First-principles data

compound  space group  system  functional  computed band gap [eV]  measured
monoclinic AgCdAlTe3  Cm, no. 8  (010) slab, film 11.1 angstroms in thickness  HISS+SOC  2.40  -
orthorhombic HfZrPd2Ge2  Pmn21, no. 31  -  DFT-LDA  0.00  -
hexagonal MnCuGa  P-6m2, no. 187  -  DFT (r2SCAN)  0.00  -
tetragonal MoSn5  I4/mcm, no. 140  (100) slab, film 3.6 angstroms in thickness  HSEsol  0.00  -
rhombohedral Pb4GeTe5  R-3m, no. 166  (11-20) slab, film 8.9 angstroms in thickness  DFT (r2SCAN)  1.06  -
monoclinic BiSb3Te6  P21/m, no. 11  (010) slab, film 8.5 angstroms in thickness  DFT (r2SCAN)  0.73  bulk BiSb3Te6 (alloy, R-3m): band gap 0.17 eV (FTIR absorption edge)
SrSn5  Immm  (010) surface, 13.9 Å film  DFT (r2SCAN)  0.00  -
orthorhombic Mg3In2Ga  Cmmm, no. 65  (010) slab, film 20.4 angstroms in thickness  DFT (PBEsol)  0.00  -
hexagonal Ti6MnP2  P-62m, no. 189  (10-10) slab, film 5.9 angstroms in thickness  DFT (PBEsol)  0.00  -
orthorhombic Hf2SSe3  Pmn21, no. 31  -  r2SCAN+D3(BJ)  0.93  Hf2SSe3 (alloy, P-3m1): band gap 1.35 eV (300 K, optical absorption edge)
tetragonal SrLa2Sn2  P4/mbm, no. 127  (100) slab, film 4.5 angstroms in thickness  HISS  0.00  -
monoclinic WMo4S10  Cm, no. 8  nanosheet, 1-layer-thick film  HSE12  2.34  Mo0.8W0.2S2 (alloy): optical gap 1.82 eV (direct, exfoliated monolayer, photoluminescence gap)
Ga3As2Sb  Cmc21  -  hybrid DFT (HSE06)  0.75  -
rhombohedral B4PAsSb2  R3m, no. 160  (11-20) slab, film 3.5 angstroms in thickness  HISS  2.32  -
cubic LaYAgZn  F-43m, no. 216  (110) slab, film 7.7 angstroms in thickness  HSEsol  0.00  -
tetragonal TaSn2  I4/mcm, no. 140  (101) slab, film 8.6 angstroms in thickness  hybrid DFT (HSE06)  0.00  -